wurtzite InAs (P63mc)
functional: PBE+D3
mean atomic volume: 29 A^3/atom
observed: InAs (F-43m): volume 27.79 Å³/atom (diffraction)